Crystal & Space group & System & Theory & Remark & Result & observed \\
\hline
lanthanum ferrite & R3m & - & vdW-DF-C09 & - & net moment 0.00 μB/atom & LaFeO3 (orthorhombic perovskite, Pnma): saturation moment per atom = 0.0088 μB (single crystal, in a saturating field, weak ferromagnetic moment of canted antiferromagnet, bulk) \\
WMoS2Se2 & Pm & -3% biaxial strain in the (001) plane & HSE06@PBE & - & computed band gap 1.46 eV & WMoS2Se2 (alloy, P63/mmc): optical gap = 1.74 eV (nanostructure, UV-Vis absorbance) \\
Mg₅S₄Se & I-4m2 & - & r²SCAN & - & volume 23.3 Å³/atom & - \\
AlGa₃O₆ & Cm & -2% uniaxial strain along [010] & HSE06@PBE & - & computed smallest direct gap 4.616 eV & Al0.5Ga1.5O3 (alloy, monoclinic beta, C2/m): band gap = 5.15 eV (film, XPS energy loss onset) \\
TaScSn₂O₆ & Fm-3m & - & SevenNet-l3i5 (machine-learned potential) & without LO-TO splitting & top optical phonon 826 cm-1 & - \\
Mo₄TaTi & P2/m & +1.5% biaxial strain in the (001) plane & revPBE & - & density of states within about 0.2 eV of the Fermi level 0.793 states/eV per atom & - \\
CoHfSi & F-43m & - & MACE-MPA-0 (machine-learned potential) & - & longitudinal speed of sound in a polycrystal 5.523 km/s; transverse speed of sound in a polycrystal 2.796 km/s; elastic Debye temperature 371.0 K & - \\
Ag2InGaTe4 & Ama2 & +1% biaxial strain in the (001) plane & PET-OMAD-S (machine-learned potential) & - & volume 32.0 Å³/atom & - \\
Pb2BiTaO6 & Pmm2 & - & PBE & - & mean electron mass 0.55 m_e & - \\
WMoSe4 & - & sheet, -1% biaxial strain in its plane & PBE & - & lowest optical phonon at the zone centre (negative if imaginary) 102.6 cm⁻¹ & - \\
Ti₄CN₃ & C2/m & - & GFN1-xTB (tight binding) & - & shear modulus (Hill average) 112.7 GPa; Young's modulus (Hill average) 292.9 GPa & - \\
CrNbO4 & I-4m2 & +1% biaxial strain in the (110) plane, other dimensions held & PBEsol & - & computed band gap 0.00 eV & unstrained CrNbO4 (alloy, P42/mnm): band gap = 2.39 eV (UV-vis diffuse reflectance) \\
TiSc₃N₄ & Pm-3m & - & LDA & - & lattice constant a 4.362 Å; density 4.776 g/cm³; mean distance to the nearest neighbour 2.181 Å & - \\
Ca2TiSnO6 & Fm-3m & - & rigid-ion Morse (force field) & - & volume 12.1 Å³/atom & - \\
Tl₂Pt₁₀AsP & Pmmm & -0.8% uniaxial strain along [100] & PBEsol & - & lattice constant a 3.957 Å; lattice constant b 7.125 Å; lattice constant c 8.015 Å; density 18.12 g/cm³; mean distance to the nearest neighbour 2.549 Å; shortest distance from Pt to its first shell of neighbours 2.426 Å & - \\
TaSiC2 & P3m1 & -0.5% biaxial strain in the (0001) plane & PBE & - & density of states within about 0.4 eV of the Fermi level 0.345 states/eV per atom; energy relative to the unstrained cell 0.866 meV/atom; mean in-plane stress, positive in tension -2.086 GPa & - \\
barium stannate & P6₃/mmc & - & rev-vdW-DF2 & doubtful: it includes the strain energy of another functional's geometry & energy of formation -2.20 eV/atom & - \\
AlIn₂As₃ & Cc & - & PBEsol & doubtful: it includes the strain energy of another functional's geometry & energy relative to the Imm2 order -1.728 meV/atom & - \\
ZrTi₂SrO₆ & R32 & - & PBE & - & computed band gap 0.00 eV & - \\
delta-AuSn & P63/mmc & - & revPBE & - & volume 24.4 Å³/atom & volume = 22.35 Å³/atom (diffraction) \\
CaCl2-type platinum dioxide & - & - & r²SCAN & - & volume 10.8 Å³/atom & - \\
zinc metagermanate & C2/c & - & PBE & - & mean distance from the Zn site to its 6 nearest neighbours 2.262 Å & - \\
Al₄GaInAs₆ & C222 & +2.4% biaxial strain in the (001) plane & HSE06@PBE & - & computed smallest direct gap 1.610 eV & - \\
Al₂InScN₄ & P3m1 & -2.25% biaxial strain in the (11-20) plane, other dimensions held & PBE & - & mean distance to the nearest neighbour 1.930 Å; shortest distance from In to its first shell of neighbours 2.075 Å; longest distance from In to its first shell of neighbours 2.184 Å & - \\
LaGd3O6 & P3m1 & - & RPBE+U & - & computed band gap 3.89 eV & - \\
vanadium ditelluride & - & two-dimensional (2D) nanosheet, +1% biaxial strain in its plane & HSE06 & doubtful & largest spin moment on one atom 1.764 μB & - \\
NbZrPb₂O₆ & P4mm & - & MACE-MPA-0 (machine-learned potential) & - & lowest optical phonon at the zone centre (negative if imaginary) 29.02 cm⁻¹ & - \\
FeSrO₂ & P4/mmm & +2.4% biaxial strain in the (001) plane, other dimensions held & PET-OMat-S (machine-learned potential) & - & energy relative to the unstrained cell 15.50 meV/atom; mean in-plane stress, positive in tension 7.051 GPa & - \\
W₂SSe₃ & - & two-dimensional (2D) nanosheet, +1% uniaxial strain in its plane, at right angles to a shortest lattice vector & r²SCAN & - & transverse strain in the plane -0.204 % & - \\
WMoO6 & - & sheet, +2.4% uniaxial strain along a shortest lattice vector & PBE & - & lattice constant a 3.813 Å; lattice constant b 3.830 Å; mean distance to the nearest neighbour 1.795 Å; height between the outermost atoms 6.347 Å; shortest distance from Mo to its first shell of neighbours 1.678 Å; longest distance from Mo to its first shell of neighbours 2.084 Å & - \\
ZnMnS₂ & Cm & - & HSE06 & - & largest spin moment on one atom 4.350 μB & - \\
In₅P₂As₃ & Imm2 & -0.75% biaxial strain in the (010) plane & LDA & - & energy relative to the unstrained cell 1.125 meV/atom; mean in-plane stress, positive in tension -0.915 GPa & - \\